Simulation summary

With PET-MAD-S 1.6 (machine-learned potential), we obtain for the tantalum niobium vanadium carbide Ta5NbV2C8 (P2/m) (+1.5% [100] uniaxial strain, lateral dimensions fixed) an E_strain of 3.209 meV/atom and a uniaxial stress (+ tensile, − compressive) of 6.388 GPa.
With revTPSS, we obtain for KSrNbSbO6 (F-43m) a DOS near EF (about ±0.2 eV) of 0.161 states/eV per atom.
With DFT-PBEsol, we obtain for the tin germanide SnGe (R-3m) a DOS near EF (about ±0.2 eV) of 0.181 states/eV per atom and a mean carrier speed at the Fermi energy of 5.179 10⁵ m/s.
Calculations on InAlPSb (P-4m2) (-2% uniaxial strain along [100]) with SevenNet-l3i5 (machine-learned potential) yield an E_strain of 2.276 meV/atom and a uniaxial stress (+ tensile, − compressive) of -1.304 GPa.
Calculations on Si5Ge4Sn (R3m) (external pressure of 1 GPa) with DFT-r2SCAN yield a volumetric change of -1.233 %.
With PET-OMat-S (machine-learned potential), we obtain for In4NP2Sb (P-4m2) a bulk modulus B0 of 59 GPa.
Calculations on the zinc mercury selenide Zn5HgSe6 (P3m1) with Stillinger-Weber (force field) yield a minimum optical phonon frequency ω_min at the Γ point (imaginary modes negative) of 29.63 cm⁻¹.
In experiments on ZnSe (F-43m), the volume is 22.76 Å³/atom (diffraction). With PBE+D4, we obtain for the zinc selenide ZnSe (P6_3/mmc) an average volume per atom of 18.8 A^3/atom.
With HSE06@PBE, we obtain for α-LiAlO2 (R-3m) (-0.5% uniaxial strain along [0001]) a calculated electronic band gap of 8.34 eV.
Calculations on ZrSnS2Se2 (C2) (uniaxial strain ∥ [010]: +3%) with PBE0@PBE yield a calculated electronic band gap of 2.68 eV.
Calculations on the gold chromium sulfide AuCrS2 (P-3m1) with DFT-PBE yield a formation energy of -0.21 eV per atom.
Calculations on GaBP2 (R3m) with DFT-PBE yield a calculated lowest direct band-gap energy E_dir of 1.242 eV.